PBE run on NiPtCoMn, (110) slab, around 8 Å in thickness, indices relative to the ordered structure's axes finished: work function = 4.89 eV
LDA run on NiFeB2 in Pmn2_1, No. 31, (100) face, 7.7 Å thick (remark: doubtful) finished: work function = 5.25 eV
PBEsol run on YLa in P-6m2, No. 187, (11-20) face, 10.9 Å thick finished: work function = 2.91 eV
r2SCAN run on Zr2TaC3 in P-3m1, (10-10) surface, 8.4 Å film finished: work function = 3.58 eV
PBE run on MoN in P6_3/mmc, No. 194, (11-20) face, 5.7 Å thick finished: work function = 4.17 eV [experimental value: MoN (phase not stated): work function 5.33 eV (capacitor top electrode material)]
PBE run on CsCl-type LiAg in Pm-3m, (110) surface, 11.2 Å film finished: work function = 3.51 eV
PBE run on NbO2 in P63/mmc, sheet, 1 layer finished: work function = 7.46 eV
PBEsol run on NiPdPtCo in P4mm, No. 99, (110) face, 7.5 Å thick finished: work function = 5.13 eV
PBEsol run on ordered Sn0.5Ge0.5 in R-3m, No. 166, (0001) face, hydrogen-terminated film, 21.5 Å thick finished: work function = 4.64 eV
PBEsol run on fcc Au, (001) face, 10.3 Å thick finished: work function = 5.17 eV [experimental value: work function 5.47 eV (fcc, single crystal, (001) face)]
LDA run on TiS2 in P-3m1, No. 164, free-standing 2D crystal, N = 3 layers finished: work function = 6.08 eV
LDA run on B2 AlNi, (110) face, 6.1 Å thick finished: work function = 4.83 eV [experimental value: work function 4.81 eV (CsCl structure (B2), (110) face, photoemission low-energy cutoff)]
PBE run on AuNi2Ir in Pmmm, No. 47, (110) face, 4.3 Å thick finished: work function = 5.20 eV
PBE run on ordered Sc2S1.5Se1.5, point defect Cd_Sc (next to 4 S and 2 Se) in a sheet, site fraction 1/8 (remark: doubtful) finished: work function = 6.35 eV
PBE run on rock-salt TiN in Fm-3m, (001) surface, 10.5 Å film finished: work function = 2.84 eV [experimental value: TiN (Fm-3m): work function 3.75 eV]
PBE run on bcc Fe in Im-3m, (001) surface, 5.7 Å film finished: work function = 3.96 eV [experimental value: work function 4.68 eV (bcc, single crystal, (001) face)]